Calculated properties

| Crystal | Symmetry | Case | Functional | Remark | Result | experimental value |
|---|---|---|---|---|---|---|
| MoS4Ta | P-6m2, No. 187 | (0001)-plane biaxial strain: -1.2% | vdW-DF-cx | - | electronic density of states near the Fermi level (within about 0.2 eV) 0.389 states/eV per atom | - |
| Al6Ru3Ti | Amm2, No. 38 | under biaxial strain of +2% in the (010) plane, other dimensions fixed | r2SCAN+rVV10 | - | electronic density of states near the Fermi level (within about 0.2 eV) 0.362 states/eV per atom | - |
| bcc molybdenum | - | - | PBE | - | electronic density of states near the Fermi level (within about 0.2 eV) 0.632 states/eV per atom; average vF 7.829 10⁵ m/s; VRH shear modulus G 120.8 GPa; Young's modulus (Voigt–Reuss–Hill average) 313.8 GPa; stiffness matrix element C11 465.0 GPa; stiffness matrix element C12 157.8 GPa | shear modulus = 126.9 GPa (polycrystal, 97.3% dense, ultrasonic interferometry with X-ray diffraction to 12 GPa), Young's modulus = 320 GPa (fiber), C11 = 463.7 GPa (bcc, 298 K), C12 = 176 GPa (bcc, single crystal, 298 K) |
| B2 NiMn | Pm-3m | - | LDA | - | electronic density of states near the Fermi level (within about 0.2 eV) 0.921 states/eV per atom; average vF 3.194 10⁵ m/s; spin polarization near EF -45.53 %; largest local magnetic moment (spin contribution) 3.178 μ_B | - |
| NbTi2 | P-3m1, No. 164 | - | PBE | - | electronic density of states near the Fermi level (within about 0.2 eV) 1.371 states/eV per atom | - |
| AlGaNiRu | P4mm, No. 99 | (001)-plane biaxial strain: -2% | LDA | - | electronic density of states near the Fermi level (within about 0.2 eV) 0.348 states/eV per atom; average vF 5.434 10⁵ m/s; elastic strain energy 10.79 meV atom⁻¹; mean in-plane stress (negative in compression) -6.865 GPa | - |
| tetragonal diplatinum silicide | - | (110)-plane biaxial strain: +0.8% | WC | - | electronic density of states near the Fermi level (within about 0.2 eV) 0.253 states/eV per atom; average vF 10.53 10⁵ m/s | - |
| Al5CuPt | Cm, No. 8 | in the NiCuAl5 lattice | BLYP | - | electronic density of states near the Fermi level (within about 0.2 eV) 0.309 states/eV per atom | - |
| AuCuSn8 | C222, No. 21 | -2% axial strain in the [100] direction | PBE | - | electronic density of states near the Fermi level (within about 0.2 eV) 0.423 states/eV per atom | - |
| NiPtSi2 | Pmn2_1, No. 31 | P = 9 GPa | PBE | - | electronic density of states near the Fermi level (within about 0.2 eV) 0.279 states/eV per atom | - |
| CuO2Zn | P4mm, No. 99 | - | LDA | doubtful | electronic density of states near the Fermi level (within about 0.2 eV) 0.233 states/eV per atom | - |
| Cu2HfO4V | P4/mmm, No. 123 | - | LDA | - | electronic density of states near the Fermi level (within about 0.2 eV) 0.363 states/eV per atom; spin polarization near EF 44.65 %; largest local magnetic moment (spin contribution) 2.005 μ_B | - |
| Ge2PdSrZn | I-4m2, No. 119 | - | PBE | doubtful | electronic density of states near the Fermi level (within about 0.2 eV) 0.346 states/eV per atom | - |
| B19 PdTi | - | +1.5% axial strain in the [010] direction | r2SCAN | - | electronic density of states near the Fermi level (within about 0.2 eV) 1.086 states/eV per atom; average vF 3.010 10⁵ m/s; elastic strain energy 2.384 meV atom⁻¹; applied uniaxial stress (σ > 0 for tension) 3.159 GPa | - |
| B2 RuTi | Pm-3m | - | r2SCAN | - | electronic density of states near the Fermi level (within about 0.2 eV) 0.238 states/eV per atom; average vF 6.665 10⁵ m/s | - |
| HfNbO6Sr2 | P4/mmm, No. 123 | - | r2SCAN | - | electronic density of states near the Fermi level (within about 0.2 eV) 0.274 states/eV per atom | - |
| Al3Ni2 | R-3m, No. 166 | (11-20)-plane biaxial strain: +1% | LDA | - | electronic density of states near the Fermi level (within about 0.2 eV) 0.629 states/eV per atom | - |
| MoSeTe3V | - | ultrathin sheet, ε_biax = +2.4% in plane | PBE | - | electronic density of states near the Fermi level (within about 0.2 eV) 0.512 states/eV per atom; spin polarization near EF -16.13 %; largest local magnetic moment (spin contribution) 0.650 μ_B | - |
| As2LaRu3 | P6/mmm, No. 191 | (0001)-plane biaxial strain: +1.6% | LDA | - | electronic density of states near the Fermi level (within about 0.2 eV) 0.656 states/eV per atom | - |
| dipalladium silicide | P6_3/mmc, No. 194 | P = 6 GPa | r2SCAN | - | electronic density of states near the Fermi level (within about 0.2 eV) 0.412 states/eV per atom | - |
| L12 Fe3Pt | Pm-3m | - | LDA | - | electronic density of states near the Fermi level (within about 0.2 eV) 1.411 states/eV per atom; average vF 2.846 10⁵ m/s; spin polarization near EF -10.10 %; largest local magnetic moment (spin contribution) 2.395 μ_B | ordered moment = 2.7 μB (ordered fcc, for Fe) |
| MoN3Zr2 | Immm, No. 71 | P = 12 GPa | PBEsol | - | electronic density of states near the Fermi level (within about 0.2 eV) 0.401 states/eV per atom | - |
| TaMoSe4 | P-6m2 | - | r2SCAN+rVV10 | - | electronic density of states near the Fermi level (within about 0.2 eV) 0.413 states/eV per atom | - |
| As2MgSn | P3m1, No. 156 | - | SCAN | - | electronic density of states near the Fermi level (within about 0.2 eV) 0.070 states/eV per atom | - |